Simulation summary

According to DFT-LDA, cotunnite-type CaF2 (remark: without LO-TO splitting) has a highest phonon wavenumber at q = 0 (without LO–TO splitting) of 437 cm-1. As measured, CaF2 (fluorite, Fm-3m) has a highest zone-centre phonon of 320 cm⁻¹ (Raman spectroscopy).
According to r2SCAN meta-GGA, CsRbSbF5 (space group Amm2) has an ε(0) of 7.2.
According to r2SCAN meta-GGA, AgTaS3 (space group Cmcm) has a mean density of states in a window of roughly ±0.2 eV centred on E_F of 0.019 states/eV per atom.
At the DFT (PBEsol) level, PbO (space group P2_13) shows a mean atomic volume of 19.0 Å³ per atom. Experimentally, PbO (P4/nmm) has a volume of 19.65 Å³/atom (30 K, diffraction).
At the r2SCAN-L level, YScAg3 (space group Cmcm) shows a mean density of states in a window of roughly ±0.4 eV centred on E_F of 0.694 states/eV per atom.
At the r2SCAN+D3(BJ) level, Zn4SSeTe2 (space group I-42m) shows a calculated energy band gap of 1.42 eV.
At the PET-OMAD-S+D3(BJ) (machine-learned potential) level, H4SnP2F2 (space group C2/m) (-3% biaxial strain in the (001) plane, other dimensions held) shows a lowest zone-centre optic mode frequency (negative when imaginary) of 38.48 cm-1.
At the r2SCAN meta-GGA level, Au3TeSe3Br (space group R3m) shows a ρ of 7.576 g/cm3, a mean nearest-neighbor separation of 2.521 Å, a cell parameter a of 8.170 Å and an average distance d_avg from Au to the 4 nearest atoms of 2.750 Å.
According to DFT (PBEsol), GaB2N2P (space group I-4m2) (remark: doubtful) has an orientationally averaged electronic relative permittivity ε_r,∞ of 7.709, a lattice thermal conductivity at room temperature, averaged over x, y and z of 48.06 W/m-K, a κ_L (⊥ c, 300 K) of 57.44 W/m-K, a lattice thermal conductivity κ_L along c at room temperature of 29.30 W/m-K, an average lattice thermal conductivity of the isotopically pure crystal at room temperature of 50.98 W/m-K and a n_∞ (orientational average) of 2.776.
According to vdW-DF2, YHfB4 (space group P6/mmm) (1 + 1 superlattice) has a mean atomic volume of 11.4 Å³ per atom.
At the DFT (PBEsol) level, Cs2Ti2O5 (space group C2/m) shows a Voigt–Reuss–Hill shear modulus of 30.05 GPa, a Hill Young's modulus E_H of 76.91 GPa, a Voigt-Reuss-Hill Poisson ratio ν_VRH of 0.280, an aggregate compressional wave velocity V_P of 4.602 km/s and a polycrystalline shear wave velocity of 2.544 km/s.
According to HSE06 hybrid DFT, InGa2SbAs2 (space group Cm) has an effective mass of electrons of 0.04 m₀.
At the rSCAN level, rock-salt NbC shows a mean density of states in a window of roughly ±0.2 eV centred on E_F of 0.351 states/eV per atom and a Fermi velocity averaged over the Fermi surface of 8.457 10⁵ m/s.
At the PET-OMat-S (machine-learned potential) level, Ba2AgSb (space group R3m) shows a formation enthalpy of -0.61 eV atom⁻¹.
According to rVV10, Ag2Ga2S3Te (space group P3m1) (at 1 GPa) has a ρ of 4.968 g/cm3, a mean nearest-neighbor separation of 2.526 Å and an average distance from the Ag site to its 4 nearest neighbors of 2.480 Å.
According to MACE-MPA-0+D3(BJ) (machine-learned potential), HgZnSe2 (space group I-42d) has a Voigt–Reuss–Hill shear modulus of 16.25 GPa, a Hill Young's modulus E_H of 44.33 GPa, an elastic constant C11 of 67.62 GPa, an elastic constant C12 of 49.32 GPa, an elastic constant C13 of 49.14 GPa and an elastic constant C33 of 60.67 GPa.
According to r2SCAN meta-GGA, Ca2ZnGa (space group Fm-3m) (on the lattice of Ca2AuGa) has a mean density of states in a window of roughly ±0.2 eV centred on E_F of 0.505 states/eV per atom, a Fermi velocity averaged over the Fermi surface of 7.246 10⁵ m/s, a polarization-averaged intraband plasma energy of 5.483 eV and an orientation-averaged ρλ product of 13.57 10⁻¹⁶ Ω m².
According to r2SCAN meta-GGA, RbPbSbBr2Cl4 (space group C2) has an effective mass of electrons of 0.78 m₀.
At the r2SCAN meta-GGA level, SrMgGa2Al (space group I-4m2) shows a ρλ along the c-axis of 37.79 10⁻¹⁶ Ω m².
At the r2SCAN meta-GGA level, In3Al2P3Sb2 (space group R3m) shows a calculated energy band gap of 0.00 eV.
At the PET-OMAD-S (machine-learned potential) level, Mg2NiCu (space group Fm-3m) shows an aggregate compressional wave velocity V_P of 5.079 km/s, a polycrystalline shear wave velocity of 2.602 km/s and an elastic-constant Debye temperature T_D of 357.3 K.
According to MACE-MPA-0+D3(BJ) (machine-learned potential), RbLiMgSe2 (space group I-4m2) has a Voigt–Reuss–Hill shear modulus of 16.37 GPa, a Hill Young's modulus E_H of 40.55 GPa, an elastic constant C11 of 59.75 GPa, an elastic constant C12 of 9.04 GPa, an elastic constant C13 of 13.39 GPa and an elastic constant C33 of 43.25 GPa.
At the DFT (PBEsol) level, HgCdSeTe (space group I2_12_12_1) shows a mean atomic volume of 31.4 Å³ per atom.
At the DFT (PBEsol) level, RbK2TlCl4 (space group P2/m) shows a formation enthalpy of -1.74 eV atom⁻¹.
At the HSE06 hybrid DFT level, CsCa4P2As (space group P4/mmm) shows a mean atomic volume of 35.5 Å³ per atom.
At the DFT-LDA level, Na2SICl3Br2 (space group Fmm2) (remark: doubtful: it relaxed to a cell whose proportions differ from the given one's by over 8%) shows a mean atomic volume of 26.2 Å³ per atom.
At the rVV10 level, hexagonal GeSb4Te7 (-0.75% uniaxial strain along [11-20]) shows a mean atomic volume of 33.0 Å³ per atom.
At the DFT (PBEsol) level, MgP4 (space group P2_1/c) shows a Voigt–Reuss–Hill shear modulus of 37.32 GPa, a Hill Young's modulus E_H of 93.37 GPa, a Voigt-Reuss-Hill Poisson ratio ν_VRH of 0.251, an aggregate compressional wave velocity V_P of 6.634 km/s and a polycrystalline shear wave velocity of 3.825 km/s.
According to r2SCAN meta-GGA, AlAs (+0.75% biaxial strain in the (001) plane) has a ρ of 3.672 g/cm3, a mean nearest-neighbor separation of 2.464 Å, a d_min(As–first shell) of 2.464 Å, a longest As bond length in the first coordination shell of 2.464 Å and a lattice strain Δd/d_0 of the (001) planes of -0.721 %. In the lab, unstrained AlAs (zincblende, F-43m) shows a density of 3.76 g/cm³ (calculated from lattice parameter).
According to GAM, ordered Ge0.5Si2.5N4 (space group F-43m) (+0.8% uniaxial strain along [111]) has a strain-induced change in total energy of 0.977 meV atom⁻¹ and a stress along the uniaxial loading direction (positive for tension) of 5.233 GPa.
According to DFT-LDA, Heusler LiAg2In (space group Fm-3m) has a mean atomic volume of 16.5 Å³ per atom. Experiment gives it a volume of 17.72 Å³/atom (diffraction).
According to BLYP, KGaH2 (space group Cmcm) (remark: doubtful: it includes the strain energy of another functional's geometry) has a formation enthalpy of -0.34 eV atom⁻¹.